Simulation summary

DFT (LDA) predicts that CrH6InSn [P-6m2] has a magnetic moment of 0.11 μB per atom. MACE-MPA-0 (machine-learned potential) predicts that Al4CoPtRh2 [R-3m] has a formation energy of -0.92 eV per atom. DFT-r2SCAN predicts that AgAl5Cu2Ni2 [C2/m] (under biaxial strain of +2.4% in the (010) plane, other dimensions fixed) (remark: doubtful) has an energy relative to the unstrained cell of 13.76 meV/atom. DFT-r2SCAN predicts that FLuS [R-3m] has a lowest optical phonon at the zone centre (negative if imaginary) of 45.74 cm⁻¹, a mean electronic relative permittivity of 4.597, a long-wavelength refractive index (mean over directions) of 2.144 and a birefringence (extraordinary less ordinary index) of 0.017. DFT-PBEsol predicts that Cu5Mn [Cmmm] (cell parameters taken from MnNi5) has a density of states within about 0.2 eV of the Fermi level of 0.458 states/eV per atom, a spin polarisation near the Fermi level of -47.32 % and a largest spin moment on one atom of 3.300 μB. r2SCAN+SOC predicts that CTeV2 [P63/mmc] has a density of states within about 0.2 eV of the Fermi level of 0.883 states/eV per atom. AM05 predicts that Fe3Ta2Zr [P4/mmm] (ε_biax = +1.2% in the (001) plane) has a magnetic moment of 0.31 μB per atom. DFT-HSE06 gives LuNi4Ga2Al [R-3m] (+1% biaxial strain in the (10-10) plane) a calculated band gap of 0.00 eV. DFT-r2SCAN gives Ba2Mo3O8 [C2/m] a volume of 15.7 Å³ per atom. HISS gives C2N2O6S2 [C2/c] (under an applied pressure of 1.5 GPa) an electron effective mass of 3.34 electron masses. GFN1-xTB (tight binding) gives Nb2Se [P4/nmm] (ε_biax = -2% in the (001) plane) (remark: doubtful: it relaxed to a cell whose proportions differ from the given one's by over 8%) a volume of 17.0 Å³ per atom. In the lab, unstrained Nb2Se (C2/m) shows a volume of 18.51 Å³/atom (diffraction). AM05 predicts that AgGaO8SSe [C2/m] (C2/m site ordering, fraction of unlike pairs = 100%) (remark: doubtful: it includes the strain energy of another functional's geometry) has an energy relative to the Cm order of -2.292 meV/atom. DFT-PBEsol gives Ni4PtRuSi6 [Pmm2] a volume of 12.1 Å³ per atom. DFT-PBEsol gives CrN5Zr4 [R-3m] a density of states within about 0.2 eV of the Fermi level of 0.314 states/eV per atom, a spin polarisation near the Fermi level of -8.29 % and a largest spin moment on one atom of 1.998 μB. DFT-PBEsol gives Cd6W [Fm-3m] a density of 9.733 g/cm³, a mean distance to the nearest neighbour of 2.958 Å, a lattice constant a of 8.367 Å and a mean distance from the Cd site to its 10 nearest neighbours of 2.958 Å. DFT (LDA) predicts that C22H12N2O2S [P-1] (under an applied pressure of 0.5 GPa) (remark: doubtful) has an electron effective mass of 4.46 electron masses. DFT-r2SCAN gives BiGa2O8Sb [Immm] a hole mass (harmonic mean over directions) of 1.367 m_e, a shear modulus (Hill average) of 95.50 GPa, a Young's modulus (Hill average) of 246.8 GPa, a Poisson's ratio (Hill average) of 0.292 and a longitudinal speed of sound in a polycrystal of 6.660 km/s. PET-OMat-S (machine-learned potential) predicts that CoFePd4Pt10 [C2/m] (remark: without LO-TO splitting) has a highest zone-center phonon of 202 cm⁻¹. DFT-PBEsol predicts that CuFeNi2Pt [Pm] (Pm site ordering, fraction of unlike pairs = 47%) has a magnetic moment of 0.77 μB per atom. DFT-r2SCAN predicts that Rh6SbTa [P4/mmm] (uniaxially strained by -3.6% along [110]) has a lattice constant a of 3.831 Å, a lattice constant c of 7.932 Å, a density of 13.14 g/cm³, a mean distance to the nearest neighbour of 2.654 Å, a shortest distance from Rh to its first shell of neighbours of 2.654 Å and a longest distance from Rh to its first shell of neighbours of 2.808 Å. DFT-r2SCAN gives Co4AgIr [P4/mmm] a density of states within about 0.2 eV of the Fermi level of 0.853 states/eV per atom, a spin polarisation near the Fermi level of -56.33 % and a largest spin moment on one atom of 1.961 μB. DFT-HSE06 gives InN3SiZn [Cc] (cell parameters taken from ZnInGeN3) an electron effective mass of 0.23 electron masses. MACE-MPA-0 (machine-learned potential) gives BrMnS2Sb [C2/m] (ε_biax = -3% in the (001) plane) a volume of 23.5 Å³ per atom. When unstrained BrMnS2Sb (C2/m) is measured, the volume is 23.38 Å³/atom (diffraction). DFT-HSE06 predicts that Ruddlesden-Popper F7K3Zn2 has a calculated band gap of 6.47 eV. DFT-PBEsol predicts that Ir3V [I4/mmm] has an elastic Debye temperature of 462.6 K. DFT-PBEsol gives Bi2InLaO6 [R3] an onset of strong absorption (10 per μm) of 3.112 eV, a reflectance at 589 nm of 21.45 %, a refractive index at 589 nm of 2.726, an extinction coefficient at 589 nm of 0.000, a refractive index at 193 nm of 1.972 and an extinction coefficient at 193 nm of 1.478. DFT-PBEsol predicts that Al9N2Y3 [P-3m1] (cell parameters taken from Al9In3N2) has a density of states within about 0.4 eV of the Fermi level of 0.447 states/eV per atom. PET-OMat-S+D3(BJ) (machine-learned potential) gives BrH3Pb [Cmc21] (under an applied pressure of 2.5 GPa) a volume of 16.3 Å³ per atom. DFT-PBEsol predicts that Mo2Ni2W [I4mm] (uniaxially strained by -1.6% along [001]) has a density of states within about 0.2 eV of the Fermi level of 0.354 states/eV per atom, an energy relative to the unstrained cell of 4.534 meV/atom and a uniaxial stress, positive in tension of -6.757 GPa. PET-OMAD-S+D3(BJ) (machine-learned potential) predicts that Na2O [Fd-3m] (ε_biax = -1% in the (111) plane) has an energy relative to the unstrained cell of 0.605 meV/atom and a mean in-plane stress, positive in tension of -0.234 GPa. DFT-PBEsol predicts that Au3BiTe4 [I4/mmm] (remark: doubtful) has a density of states within about 0.2 eV of the Fermi level of 0.536 states/eV per atom. DFT-HSE06 gives MgAg2F8 [I422] (on the lattice of MgCu2F8) a mean distance to the nearest neighbour of 1.917 Å and a mean distance from the Ag site to its 4 nearest neighbours of 1.898 Å.